Computed values

We ran r²SCAN+rVV10 on NaVN2 (C2/c) and found that its calculated minimum direct band gap is 1.33 eV.
When K2Cr4O13 (C2) is calculated with HSE06 hybrid DFT, the calculated minimum direct band gap is 3.35 eV.
When KN3 (R-3m) is calculated with HSE06 hybrid DFT, the calculated minimum direct band gap is 5.63 eV and the D_calc is 1.61 g/cc. Measurements on KN3 (I4/mcm) find a density of 2.038 g/cm³.
We ran HSE06 hybrid DFT on KTaN2 (P2_12_12_1) and found that its calculated minimum direct band gap is 3.47 eV. In the lab, KTaN2 (Pbca) shows a band gap of 2.5 eV (powder, diffuse reflectance).
When KPbNbTcO6 (P4/nmm) is calculated with r2SCAN meta-GGA, the calculated minimum direct band gap is 0.43 eV.
We ran HSE06 hybrid DFT on rhombohedral BaTiO3 (R3m) and found that its calculated minimum direct band gap is 4.15 eV. In the lab, BaTiO3 (tetragonal, P4mm) shows a smallest direct gap of 3.13 eV (single crystal, 298 K, from k^2 extrapolation, optical absorption edge).
When TlBiGeS4 (P2_1/c) is calculated with r²SCAN+rVV10, the calculated minimum direct band gap is 1.91 eV.
We ran HSE06 hybrid DFT on BiIrF6 (R-3) and found that its calculated minimum direct band gap is 3.81 eV.
When TlI-type AgCl is calculated with DFT (PBE), the calculated minimum direct band gap is 2.08 eV. Experimentally, AgCl (Fm-3m) has a smallest direct gap of 5.15 eV.
We ran r²SCAN+rVV10 on Rb2TlCoCl6 (Fm-3m) (no spin) and found that its calculated minimum direct band gap is 1.53 eV.
We ran HSE06 hybrid DFT on Lu2SF4 (R-3m) and found that its calculated minimum direct band gap is 5.22 eV.
We ran DFT (PBE) on Ca2TaN3 (Cmc21) and found that its calculated minimum direct band gap is 2.99 eV.
We ran HSE06 hybrid DFT on elpasolite Cs2KAlF6 and found that its calculated minimum direct band gap is 9.20 eV.
When Fe3GaO6 (Pna2_1) is calculated with r2SCAN meta-GGA, the calculated minimum direct band gap is 1.51 eV.
When CsRb2P (Fm-3m) is calculated with r²SCAN+rVV10, the calculated minimum direct band gap is 1.63 eV.
When Yb2ScTaO6 (Fm-3m) is calculated with HSE06 hybrid DFT, the calculated minimum direct band gap is 2.38 eV.
We ran HSE06 hybrid DFT on ScGeSe3 (R-3) and found that its calculated minimum direct band gap is 2.01 eV.
We ran HSE06 hybrid DFT on BaAl2O(BO3)2 (R32) and found that its calculated minimum direct band gap is 6.43 eV. In the lab, it shows an optical gap of 6.19 eV.
When ordered Sr0.5Ca0.5CuP (Pnnm) is calculated with HSE06 hybrid DFT, the calculated minimum direct band gap is 0.65 eV, the D_calc is 4.43 g/cc and the E_hull (compound itself excluded from the hull) is 11 meV atom⁻¹.
When RbCuTe (P6_3/mmc) is calculated with HSE06 hybrid DFT, the calculated minimum direct band gap is 1.51 eV.
We ran DFT (PBE) on RbPO3 (Cmc2_1) and found that its calculated minimum direct band gap is 4.75 eV.
When Tl2Pt3S4 (Fmmm) is calculated with HSE06 hybrid DFT, the calculated minimum direct band gap is 1.75 eV.
We ran DFT (PBE) on Sr2AlPaO6 (I4/m) and found that its calculated minimum direct band gap is 3.39 eV.
When KMn2InTe4 (I-42m) is calculated with HSE06 hybrid DFT, the calculated minimum direct band gap is 2.51 eV.